First-principles data

Sc$_{2}$Nb$_{2}$AlC$_{2}$Cl (space group P6$_{3}$/mmc, no. 194) | PBEsol | net magnetization 0.00 μ_B/atom
MnSe$_{2}$O$_{7}$ (space group C2/c, no. 15) | r2SCAN+U+rVV10 | net magnetization 0.00 μ_B/atom
Hf$_{3}$Sn$_{2}$S$_{8}$ (space group Pbam, no. 55) | r2SCAN+rVV10, with faces that a learned potential relaxed and DFT didn't | E$_{f}$ (5 nm NP, from slabs relaxed by MLIP, not DFT) -1.324 eV per atom
Sr$_{5}$Ta$_{4}$O$_{15}$ (space group P$\bar{3}$c1, no. 165) | r²SCAN | net magnetization 0.00 μ_B/atom
ordered Sr$_{0.5}$Ca$_{0.5}$TiO$_{3}$ (space group Pmn2$_{1}$, no. 31) | HSE06 | theoretical direct gap E$_{g}$^dir 3.87 eV | theoretical band-gap energy (incl. SOC) 3.82 eV | density 4.61 g cm⁻³ | E$_{hull}$ (compound itself excluded from the hull) 13 meV/atom
CaScAl$_{3}$O$_{7}$ (space group Cc, no. 9) | HSE06 | electron Fermi-surface complexity factor calculated with the HSE06 hybrid functional 1 | effective mass m* of electrons along the axis of smallest mass from the HSE06 hybrid functional 0.46 m0 | HSE06 electron effective mass along the heaviest direction 0.53 m0 | smallest HSE06-calculated vertical energy difference between the electron band and the next band near the CB edge 0.96 eV | assured Fermi surface complexity factor for electrons from HSE06 1 | assured electron density-of-states effective mass (HSE06) 0.49 m0
KAs (space group Cmcm) | HSE06+D3 | net magnetization 0.00 μ_B/atom
KCa$_{2}$Ta$_{3}$O$_{10}$ (space group P2$_{1}$, no. 4) | r²SCAN | V/N 12.9 A^3/atom
YMg$_{2}$Pd$_{3}$ (space group Cmmm, no. 65) | r²SCAN | formation energy per atom -0.74 eV per atom
Na$_{2}$MgSn (space group P6$_{3}$/mmc, no. 194) | r²SCAN | V/N 27.6 A^3/atom [observed: volume = 27.85 Å³/atom (293 K, diffraction)]
PtTlBi (space group F-43m) | r2SCAN+rVV10 | modulus of rigidity 15.3 GPa | E 43.5 GPa
SrLaInSeS$_{3}$ (space group Pmc2$_{1}$, no. 26) | r2SCAN+rVV10 | formation energy per atom -1.87 eV per atom
NaLiTlMgSbSe4 (space group R3m), (0001) surface | r²SCAN (remark: may be polar) | surface energy per unit area 0.54 J m-2
AgPO$_{3}$ (space group C2/c, no. 15) | HSE06 | theoretical direct gap E$_{g}$^dir 4.11 eV
Co$_{3}$Al$_{2}$Si$_{3}$O$_{12}$ garnet | r2SCAN+U | V/N 9.4 A^3/atom [observed: volume = 9.41 Å³/atom (diffraction)]
CsKCuPO$_{4}$ (space group P2$_{1}$/c, no. 14) | r²SCAN | V/N 18.0 A^3/atom